Computed values

SnGeO4 (space group P21/c), +2% biaxial strain in the (001) plane
functional: DFT-PBE
volume per atom: 11.4 A^3/atom

GeSi₄ (space group No. 160)
functional: GFN1-xTB (tight binding)
electron effective mass m*: 0.35 m0

WS₂, nanosheet, both in-plane lattice constants changed by +2%
functional: DFT-PBE
lowest q = 0 optical phonon frequency ν_opt (minus sign if imaginary): 280.9 cm-1

Fe₃Co₄PtNi₄ (space group No. 25)
functional: DFT-PBEsol
cell length a: 3.525 Å
lattice parameter b: 3.537 Å
unit cell dimension c: 10.69 Å
theoretical density: 10.38 g/cm³
mean NN distance: 2.472 Å

HfSnS₂Se₂ (space group No. 156), under biaxial strain of +1.5% in the (0001) plane
functional: PBE+D3(BJ)
ε_zz (z normal to the (0001) plane): -0.902 %

SnSi₅ (space group No. 156), in the GeSi₅ lattice
functional: GFN1-xTB (tight binding)
isotropic shear modulus μ (Hill approximation): 32.81 GPa
VRH-averaged elastic modulus E: 88.75 GPa
elastic constant C11: 148.1 GPa
elastic constant C12: 78.68 GPa
elastic constant C13: 67.73 GPa
elastic constant C33: 177.9 GPa

GaAlO₃ (space group No. 8)
functional: DFT-PBEsol
volume per atom: 10.0 A^3/atom

CdFeCr₄S₈ (space group No. 216)
functional: DFT-PBEsol
remark: not the ground state
calculated band gap: 0.00 eV

InGaAl₂N₄ (space group No. 6)
functional: DFT (LDA)
hole conductivity effective mass (directional harmonic mean): 0.574 m0

MgO (space group No. 225)
functional: DFT-PBE
remark: without LO-TO splitting
highest optical phonon frequency at Γ: 366 cm-1
lab value: highest zone-centre phonon 396.5 cm⁻¹ (rocksalt, single crystal, 295 K, infrared reflectance)

rock-salt SnSe (space group Fm-3m)
functional: DFT-r2SCAN
aggregate compressional wave velocity V_P: 4.007 km s⁻¹
transverse sound velocity v_t of the polycrystalline aggregate: 2.310 km s⁻¹
Debye temperature from elastic wave velocities: 254.2 K
lab value: SnSe (Pnma): transverse speed of sound 1250 m/s (ultrasonic pulse echo), Debye temperature 141 K (from elastic constants, ultrasonic pulse echo); SnSe (α, Pnma): longitudinal speed of sound 2717 m/s, or 2.717 km/s

Zn₂SeTe (space group No. 156), sheared by +4.5% between the [1-100] and [0001] axes
functional: MACE-MPA-0 (machine-learned potential)
lowest q = 0 optical phonon frequency ν_opt (minus sign if imaginary): 46.19 cm-1